First-principles data

- Sn2Cd3Se4Te (Imm2, No. 44): PBEsol formation energy from the elements -0.33 eV atom⁻¹
- Cs2KHTe2O8 (C2/m): r2SCAN+D3(BJ)-ATM formation energy from the elements -1.39 eV atom⁻¹
- MoS2 (R-3m, No. 166): optB88-vdW (remark: doubtful: it includes the strain energy of another functional's geometry) formation energy from the elements -0.79 eV atom⁻¹ [lab value: MoS2 (P63/mmc): formation enthalpy = -275.7 kJ/mol (298 K)]
- WAl2OF5 (I4mm, No. 107): r2SCAN formation energy from the elements -1.85 eV atom⁻¹